DFT results

LDA gives Cu1 Ru2 Zr3 (P4/mmm, tetragonal) a theoretical Eg of 0.00 eV. PBEsol gives Mg1 O4 Zn3 (Pm, monoclinic) (uniaxial [001] strain of +1.5%) a maximum first-shell bond length around oxygen of 1.994 Å and an average strain perpendicular to the loading direction of -0.546 %. mBEEF gives schneiderhöhnite (Fe4As5O13) (remark: not the ground state) a max. atomic spin moment ms of 4.131 μ_B. PBEsol gives O2 Te1 Y2 (I4/mmm, tetragonal) a CBM effective mass of 1.96 m₀. HSE06 predicts that NaGeBiTe3 (P3m1) (+2% uniaxial strain along [0001], other dimensions held) has a theoretical min. direct gap of 1.596 eV, a hole conductivity effective mass (directional harmonic mean) of 0.438 m₀, a strain energy Es of 1.645 meV/atom and a σ (uniaxial, tension positive) of 0.905 GPa. PBEsol+DMFT predicts that Co1 Fe6 Mn2 Ni3 (P4mm, tetragonal) has a max. long-lived d moment (PM state) of 2.073 μ_B and a maximum short-time (τ = 0) d-shell moment of 2.510 μ_B. PBEsol predicts that Cl6 K2 Sc1 Tl1 (R3, rhombohedral) (R3 chemical order, 30% hetero-pairs) has a ΔE relative to the R3 ordered structure (100% unlike pairs) of -0.717 meV/atom. rev-vdW-DF2 predicts that S3 Sc4 (R-3m, rhombohedral) has a cell volume per atom of 18.7 Å³/atom. r²SCAN gives Al2 Fe3 (Fdd2, orthorhombic) ((010)-plane biaxial strain: -2.4%, cell clamped out of plane) an electron spin polarization in an energy window around EF of -36.92 % and a max. atomic spin moment ms of 2.386 μ_B. r²SCAN predicts that O2 Si1 (I4_1/amd, tetragonal) (uniaxial [100] strain of -0.5%) has a cell volume per atom of 19.9 Å³/atom. Experiment gives unstrained O2 Si1 (P3121) a volume of 12.56 Å³/atom (diffraction). PBEsol gives Fe1 Ni3 Pd1 Re3 (P4mm, tetragonal) (in the Co3FePdNi3 lattice) a theoretical Eg of 0.00 eV. PBEsol predicts that Al2 Co1 Cu1 Ir2 Ti2 (P-4m2, tetragonal) (FM configuration) has an average DOS within approximately ±0.4 eV of the Fermi level of 0.563 states/eV per atom, an electron spin polarization in an energy window around EF of 20.67 % and a max. atomic spin moment ms of 1.048 μ_B. r²SCAN gives ScHfIn (P4/nmm) a cell length a of 4.249 Å, a lattice parameter c of 7.835 Å, a ρ of 7.943 g/cc and an avg. NN distance rNN of 3.023 Å. SevenNet-0 (machine-learned potential) predicts that Ba9Ge4O (I4/m) (remark: without LO-TO splitting) has a maximum zone-center phonon frequency (no LO-TO splitting) of 216 cm-1. optB88-vdW gives perovskite KTaO3 (P4mm symmetry prior to optimization) a G_Hill of 128.8 GPa, a Hill Young's modulus EH of 316.7 GPa, an elastic tensor component C11 of 432.1 GPa, an elastic tensor component C12 of 76.76 GPa and an elastic tensor component C44 of 103.6 GPa. Measurements on KTaO3 (Pm-3m) find a shear modulus of 124 GPa, a Young's modulus of 316 GPa, a C11 of 431 GPa (cubic, single crystal, 298 K), a C12 of 103 GPa (cubic, single crystal, 298 K) and a C44 of 99 GPa (cubic perovskite, single crystal, Brillouin scattering). AM05 gives RbLiHgTe2 (I-4m2) a B0 of 22 GPa. SCAN+rVV10 gives Na1 O8 P3 (C2/m, monoclinic) a theoretical min. direct gap of 5.460 eV. SevenNet-0 (machine-learned potential) gives F6 Tl1 U1 (R-3, rhombohedral) a cell volume per atom of 18.9 Å³/atom. r²SCAN gives Pt3Ag (Pmm2) a ρ of 18.31 g/cc, an avg. NN distance rNN of 2.748 Å, a cell length a of 2.748 Å, a lattice parameter b of 4.709 Å, a lattice parameter c of 4.858 Å and an avg. NN distance at the Pt site (12 neighbors) of 2.811 Å. optB88-vdW predicts that Pd1 Sn3 (Pmmn, orthorhombic) (+1% (001) biaxial strain) (remark: doubtful: the k-mesh, or the interpolation on it, may be too coarse) has an average DOS within approximately ±0.2 eV of the Fermi level of 0.464 states/eV per atom. HSE06+D3 predicts that C18H10Cl2O2Se2 (P2_1/c, monoclinic) has a theoretical Eg of 1.91 eV. PET-MAD-S 1.6 (machine-learned potential) predicts that N6 Ta1 Ti1 Zr4 (Amm2, orthorhombic) has a formation energy per atom of -1.83 eV per atom. SevenNet-0 (machine-learned potential) gives Ag1 Ga1 U1 (P6_3/mmc, hexagonal) a cell volume per atom of 19.8 Å³/atom. PBEsol gives Al1 Ga4 N6 P1 (R3, rhombohedral) a static relative permittivity of 23.6.